First-principles data

| formula | symmetry | expt. | functional | result |
|---|---|---|---|---|
| Hg₂PbO₄ | C2/m | - | Boltzmann equation in r2SCAN | relative coherence contribution to the lattice thermal conductivity at 300 K (BTE, r2SCAN) 2.05 %; κL,max/κL,min at 300 K (r2SCAN, BTE) 2.93; lattice thermal conductivity along the least conductive direction at 300 K (BTE, r2SCAN) 3.54 W/(m·K); r2SCAN Boltzmann-equation mean phonon linewidth relative to frequency at 300 K 2.34 %; orientationally averaged κ_lat at 300 K from r2SCAN 6.57 W/(m·K) |
| beta-GaO₂H | - | - | Boltzmann equation in r2SCAN+rVV10 | relative coherence contribution to the lattice thermal conductivity at 300 K (BTE, r2SCAN) 1.55 %; κL,max/κL,min at 300 K (r2SCAN, BTE) 1.66; lattice thermal conductivity along the least conductive direction at 300 K (BTE, r2SCAN) 11.49 W/(m·K); r2SCAN Boltzmann-equation mean phonon linewidth relative to frequency at 300 K 1.57 %; directionally averaged lattice thermal conductivity κL at 300 K from the r2SCAN phonon BTE 14.21 W/(m·K) |
| Ga₂ZnSiAs₄ | I4̄2m | - | Boltzmann equation in r2SCAN | relative coherence contribution to the lattice thermal conductivity at 300 K (BTE, r2SCAN) 0.46 %; κL,max/κL,min at 300 K (r2SCAN, BTE) 1.03; lattice thermal conductivity along the least conductive direction at 300 K (BTE, r2SCAN) 24.38 W/(m·K); r2SCAN Boltzmann-equation mean phonon linewidth relative to frequency at 300 K 0.45 %; directionally averaged lattice thermal conductivity κL at 300 K from the r2SCAN phonon BTE 24.81 W/(m·K); mean phonon thermal conductivity κph at 300 K and 20 nm grain size calculated with the r2SCAN functional 4.18 W/(m·K) |
| Mg2HgSeS2 | Cmc21 | - | Boltzmann equation in r2SCAN+rVV10 | relative coherence contribution to the lattice thermal conductivity at 300 K (BTE, r2SCAN) 8.69 %; κL,max/κL,min at 300 K (r2SCAN, BTE) 1.92; lattice thermal conductivity along the least conductive direction at 300 K (BTE, r2SCAN) 1.24 W/(m·K); r2SCAN Boltzmann-equation mean phonon linewidth relative to frequency at 300 K 3.14 %; isotropically averaged lattice contribution to the thermal conductivity at 300 K (vdW-corrected r2SCAN) 1.86 W/(m·K) |
| La3CuSiSe7 | P63 | - | Boltzmann equation in r2SCAN+rVV10 | relative coherence contribution to the lattice thermal conductivity at 300 K (BTE, r2SCAN) 8.39 %; κL,max/κL,min at 300 K (r2SCAN, BTE) 1.26; lattice thermal conductivity along the least conductive direction at 300 K (BTE, r2SCAN) 1.73 W/(m·K); r2SCAN Boltzmann-equation mean phonon linewidth relative to frequency at 300 K 1.31 %; directionally averaged lattice thermal conductivity κL at 300 K from the r2SCAN phonon BTE 1.88 W/(m·K) |
| brownmillerite Sr2In2O5 | Ima2 | - | Boltzmann equation in r2SCAN | relative coherence contribution to the lattice thermal conductivity at 300 K (BTE, r2SCAN) 18.57 %; lattice thermal conductivity anisotropy κ_max/κ_min at 300 K (r2SCAN) 1.1; lowest directional κL at 300 K (r2SCAN) 2.37 W/(m·K); average frequency-normalised phonon broadening at 300 K at the r2SCAN level 4.1 %; directionally averaged lattice thermal conductivity κL at 300 K from the r2SCAN phonon BTE 2.49 W/(m·K) |
| 18R-SnSe2 | R-3m | SnSe2 (P-3m1): thermal conductivity 0.9 W/(m K) (single crystal, along c, 300 K, laser flash) | Boltzmann equation in r2SCAN+rVV10 | relative coherence contribution to the lattice thermal conductivity at 300 K (BTE, r2SCAN) 1.86 %; r2SCAN Boltzmann-equation mean phonon linewidth relative to frequency at 300 K 1.53 %; isotropically averaged lattice contribution to the thermal conductivity at 300 K (vdW-corrected r2SCAN) 6.2 W/(m·K) |
| In₂Si₂O₇ | P2₁/c | - | Boltzmann equation in r2SCAN | relative coherence contribution to the lattice thermal conductivity at 300 K (BTE, r2SCAN) 4.26 %; κL,max/κL,min at 300 K (r2SCAN, BTE) 1.33; lattice thermal conductivity along the least conductive direction at 300 K (BTE, r2SCAN) 6.12 W/(m·K); r2SCAN Boltzmann-equation mean phonon linewidth relative to frequency at 300 K 1.64 %; directionally averaged lattice thermal conductivity κL at 300 K from the r2SCAN phonon BTE 6.83 W/(m·K); mean phonon thermal conductivity κph at 300 K and 20 nm grain size calculated with the r2SCAN functional 2.59 W/(m·K) |
| Dy₂PbTe₄ | P2/m | - | Boltzmann equation in r2SCAN | relative coherence contribution to the lattice thermal conductivity at 300 K (BTE, r2SCAN) 9.38 %; lattice thermal conductivity anisotropy κ_max/κ_min at 300 K (r2SCAN) 1.73; lowest directional κL at 300 K (r2SCAN) 0.79 W/(m·K); average frequency-normalised phonon broadening at 300 K at the r2SCAN level 3.2 %; directionally averaged lattice thermal conductivity κL at 300 K from the r2SCAN phonon BTE 1.09 W/(m·K) |
| CdLi₂O₂ | P3̄m1 | - | Boltzmann equation in r2SCAN | relative coherence contribution to the lattice thermal conductivity at 300 K (BTE, r2SCAN) 5.57 %; κL,max/κL,min at 300 K (r2SCAN, BTE) 1.31; lattice thermal conductivity along the least conductive direction at 300 K (BTE, r2SCAN) 5.49 W/(m·K); r2SCAN Boltzmann-equation mean phonon linewidth relative to frequency at 300 K 3.61 %; directionally averaged lattice thermal conductivity κL at 300 K from the r2SCAN phonon BTE 6.64 W/(m·K) |
| Ti₃Ca₂O₈ | C2/m | - | Boltzmann equation in r2SCAN | relative coherence contribution to the lattice thermal conductivity at 300 K (BTE, r2SCAN) 25.05 %; κL,max/κL,min at 300 K (r2SCAN, BTE) 1.31; lattice thermal conductivity along the least conductive direction at 300 K (BTE, r2SCAN) 2.79 W/(m·K); r2SCAN Boltzmann-equation mean phonon linewidth relative to frequency at 300 K 7.22 %; orientationally averaged κ_lat at 300 K from r2SCAN 3.19 W/(m·K) |
| HgZnTeS | R3m | - | Boltzmann equation in r2SCAN+rVV10 | relative coherence contribution to the lattice thermal conductivity at 300 K (BTE, r2SCAN) 3.10 %; r2SCAN Boltzmann-equation mean phonon linewidth relative to frequency at 300 K 3.91 % |
| VCa₂N₃ | C2/c | - | Boltzmann equation in r2SCAN | relative coherence contribution to the lattice thermal conductivity at 300 K (BTE, r2SCAN) 17.51 %; κL,max/κL,min at 300 K (r2SCAN, BTE) 1.08; lattice thermal conductivity along the least conductive direction at 300 K (BTE, r2SCAN) 3.24 W/(m·K); r2SCAN Boltzmann-equation mean phonon linewidth relative to frequency at 300 K 2.31 %; orientationally averaged κ_lat at 300 K from r2SCAN 3.34 W/(m·K) |
| SnRhLiO₄ | Imma | - | Boltzmann equation in r2SCAN | relative coherence contribution to the lattice thermal conductivity at 300 K (BTE, r2SCAN) 1.54 %; κL,max/κL,min at 300 K (r2SCAN, BTE) 1.34; lattice thermal conductivity along the least conductive direction at 300 K (BTE, r2SCAN) 16.80 W/(m·K); r2SCAN Boltzmann-equation mean phonon linewidth relative to frequency at 300 K 1.21 %; orientationally averaged κ_lat at 300 K from r2SCAN 19.65 W/(m·K) |
| SrSb | P6̄2m | - | Boltzmann equation in r2SCAN | relative coherence contribution to the lattice thermal conductivity at 300 K (BTE, r2SCAN) 6.63 %; r2SCAN Boltzmann-equation mean phonon linewidth relative to frequency at 300 K 1.52 % |
| ordered ZnTe₀.₅Se₀.₅ | I4̄2d | - | Boltzmann equation in r2SCAN | relative coherence contribution to the lattice thermal conductivity at 300 K (BTE, r2SCAN) 1.83 %; κL,max/κL,min at 300 K (r2SCAN, BTE) 1.01; lattice thermal conductivity along the least conductive direction at 300 K (BTE, r2SCAN) 11.01 W/(m·K); r2SCAN Boltzmann-equation mean phonon linewidth relative to frequency at 300 K 0.91 %; directionally averaged lattice thermal conductivity κL at 300 K from the r2SCAN phonon BTE 11.10 W/(m·K) |
| PbIn2S4 | Pnma | - | Boltzmann equation in r2SCAN+rVV10 | relative coherence contribution to the lattice thermal conductivity at 300 K (BTE, r2SCAN) 38.16 %; κL,max/κL,min at 300 K (r2SCAN, BTE) 1.73; lattice thermal conductivity along the least conductive direction at 300 K (BTE, r2SCAN) 0.60 W/(m·K); r2SCAN Boltzmann-equation mean phonon linewidth relative to frequency at 300 K 6.07 %; directionally averaged lattice thermal conductivity κL at 300 K from the r2SCAN phonon BTE 0.76 W/(m·K); average lattice thermal conductivity at 300 K for a grain size of 20 nm (r2SCAN+rVV10) 0.628 W/(m·K) |
| Cu₂SrO₂ | I4₁/amd | - | Boltzmann equation in r2SCAN | relative coherence contribution to the lattice thermal conductivity at 300 K (BTE, r2SCAN) 13.49 %; κL,max/κL,min at 300 K (r2SCAN, BTE) 1.10; lattice thermal conductivity along the least conductive direction at 300 K (BTE, r2SCAN) 2.41 W/(m·K); r2SCAN Boltzmann-equation mean phonon linewidth relative to frequency at 300 K 5.54 %; orientationally averaged κ_lat at 300 K from r2SCAN 2.49 W/(m·K) |
| Zn2Ga2O5 | R3m | - | Boltzmann equation in r2SCAN | relative coherence contribution to the lattice thermal conductivity at 300 K (BTE, r2SCAN) 4.05 %; κL,max/κL,min at 300 K (r2SCAN, BTE) 1.18; lattice thermal conductivity along the least conductive direction at 300 K (BTE, r2SCAN) 9.18 W/(m·K); average frequency-normalised phonon broadening at 300 K at the r2SCAN level 3.0 %; orientationally averaged κ_lat at 300 K from r2SCAN 10.26 W/(m·K) |
| SnIn₂ZnP₄ | I4̄2m | - | Boltzmann equation in r2SCAN | relative coherence contribution to the lattice thermal conductivity at 300 K (BTE, r2SCAN) 0.18 %; κL,max/κL,min at 300 K (r2SCAN, BTE) 1.02; lattice thermal conductivity along the least conductive direction at 300 K (BTE, r2SCAN) 38.25 W/(m·K); r2SCAN Boltzmann-equation mean phonon linewidth relative to frequency at 300 K 0.33 %; directionally averaged lattice thermal conductivity κL at 300 K from the r2SCAN phonon BTE 38.48 W/(m·K) |
| sulvanite-type VCu₃Te₄ | - | - | Boltzmann equation in r2SCAN | relative coherence contribution to the lattice thermal conductivity at 300 K (BTE, r2SCAN) 0.79 %; κL,max/κL,min at 300 K (r2SCAN, BTE) 1.00; lattice thermal conductivity along the least conductive direction at 300 K (BTE, r2SCAN) 6.33 W/(m·K); r2SCAN Boltzmann-equation mean phonon linewidth relative to frequency at 300 K 0.80 %; orientationally averaged κ_lat at 300 K from r2SCAN 6.33 W/(m·K) |
| Tl2BiSbTe4 | P2/m | - | Boltzmann equation in r2SCAN+rVV10 | relative coherence contribution to the lattice thermal conductivity at 300 K (BTE, r2SCAN) 19.00 %; κL,max/κL,min at 300 K (r2SCAN, BTE) 1.42; lattice thermal conductivity along the least conductive direction at 300 K (BTE, r2SCAN) 0.82 W/(m·K); r2SCAN Boltzmann-equation mean phonon linewidth relative to frequency at 300 K 5.60 %; directionally averaged lattice thermal conductivity κL at 300 K from the r2SCAN phonon BTE 1.04 W/(m·K) |
| ZnGeAsP | I212121 | - | Boltzmann equation in r2SCAN | relative coherence contribution to the lattice thermal conductivity at 300 K (BTE, r2SCAN) 0.43 %; lattice thermal conductivity anisotropy κ_max/κ_min at 300 K (r2SCAN) 1.05; lowest directional κL at 300 K (r2SCAN) 22.28 W/(m·K); average frequency-normalised phonon broadening at 300 K at the r2SCAN level 0.7 %; directionally averaged lattice thermal conductivity κL at 300 K from the r2SCAN phonon BTE 22.66 W/(m·K) |
| fergusonite NbNdO₄ | - | - | Boltzmann equation in r2SCAN | relative coherence contribution to the lattice thermal conductivity at 300 K (BTE, r2SCAN) 11.15 %; κL,max/κL,min at 300 K (r2SCAN, BTE) 1.43; lattice thermal conductivity along the least conductive direction at 300 K (BTE, r2SCAN) 3.03 W/(m·K); r2SCAN Boltzmann-equation mean phonon linewidth relative to frequency at 300 K 2.73 %; directionally averaged lattice thermal conductivity κL at 300 K from the r2SCAN phonon BTE 3.64 W/(m·K); mean phonon thermal conductivity κph at 300 K and 20 nm grain size calculated with the r2SCAN functional 2.27 W/(m·K) |